GW (G0W0 from r2SCAN) gives Bi2GeN2O2 (P-3m1) a calculated direct gap Eg,dir of 1.967 eV and a median optical excitation energy of 5.361 eV.

PBEsol predicts that wolframite-type MgWO4 has a unit-cell parameter a of 4.689 Å, a b-axis lattice constant of 5.682 Å, a unit-cell edge length c of 4.933 Å, a crystal density of 6.877 g/cm3, a nearest-neighbor distance averaged over all atoms of 1.882 Å and an angle β between the conventional lattice vectors a and c of 90.59 °. Experiment gives MgWO4 (P2/c) a = 4.689, b = 5.675, c = 4.928 Å (wolframite, powder x-ray diffraction, on the paper's own axes) and a density of 6.89 g/cm³.

HSEsol+SOC gives Ta2Cr (I4/mmm, tetragonal) a lowest optical phonon frequency at Γ (imaginary shown as negative) of 126.2 cm-1.

HLE16 gives LaY5Sc2O12 (P1) (at 6 GPa) (remark: doubtful) a calculated band gap of 3.0 eV.

HISS predicts that LaCoSb (I41md, tetragonal) (remark: doubtful: it relaxed to a cell whose proportions differ from the given one's by over 8%) has a mean atomic volume of 23 Å³ per atom.

HSE06+D3 predicts that BiN2F5 (Immm, orthorhombic) ((100) biaxial strain, ε = +3%) has a mean atomic volume of 19 Å³ per atom.

HSE06 predicts that Pt4Cu5Al3 (P3m1, trigonal) has a calculated band gap of 0.0 eV.

r2SCAN gives cubic BaZrO3 ((110) biaxial strain, ε = -1%) a calculated band gap of 3.7 eV. When unstrained BaZrO3 (cubic perovskite, Pm-3m) is measured, the band gap is 5.3 eV.

HLE17 predicts that NpNi2Pb2 (I4/mmm, tetragonal) has a calculated band gap of 0.0 eV.

HSE06 gives Ta2Co7 (C2/m) a calculated band gap of 0.0 eV.

r2SCAN+SOC gives Nb3AlN (Cmcm, orthorhombic) a ΔHf of -0.8 eV per atom.

HSE06 predicts that NiIr2Si2 (P-3m1) (remark: without LO-TO splitting) has an ω_max(Γ) of 381 cm-1.

PET-OMAD-S+D3(BJ) (machine-learned potential) predicts that Be2HgSe3 (Cc, monoclinic) has a lowest optical phonon frequency at Γ (imaginary shown as negative) of 39.90 cm-1.

optPBE-vdW gives YLuAg4O8 (I-4, tetragonal) an electronic density of states near the Fermi level (within about 0.4 eV) of 0.532 states/eV per atom.

PBEsol predicts that Co2ZrSi2 (I4/mmm, tetragonal) ((100) biaxial strain, ε = +1.5%) has an electronic density of states near the Fermi level (within about 0.2 eV) of 0.515 states/eV per atom, an E(ε) − E(0) of 6.298 meV atom⁻¹ and an average in-plane stress (tensile positive) of 5.134 GPa.

PET-OMat-S (machine-learned potential) gives VAu2 (Immm, orthorhombic) (remark: not the ground state; doubtful: it relaxed to a cell whose proportions differ from the given one's by over 8%) a compression modulus of 127 GPa.

PBEsol predicts that FeNi9Zn2 (P4/mmm) has a ΔHf of -0.1 eV per atom.

DSH predicts that UH2O4 (Cmce) has a calculated direct gap Eg,dir of 5.968 eV.

r2SCAN predicts that W2Fe3Si (P63/mmc, hexagonal) (up-up-down spin configuration) has a net spin moment of 0.2 μ_B/atom.

PBEsol gives Al8Pb (I4/mmm, tetragonal) a ΔHf of 0.1 eV per atom.

vdW-DF2 predicts that NbRe2S4Se2 (P3m1, trigonal) has an electronic density of states near the Fermi level (within about 0.2 eV) of 0.713 states/eV per atom.

HSE06 gives Si5CSn4 (R3m, rhombohedral) (under 6 GPa) a calculated band gap of 0.0 eV.

PBEsol gives RuPt4NiSi4 (Amm2, orthorhombic) a mean atomic volume of 14 Å³ per atom.

HSE06 gives BaSrLaTaO6 (Cm) a ΔHf of -3.2 eV per atom.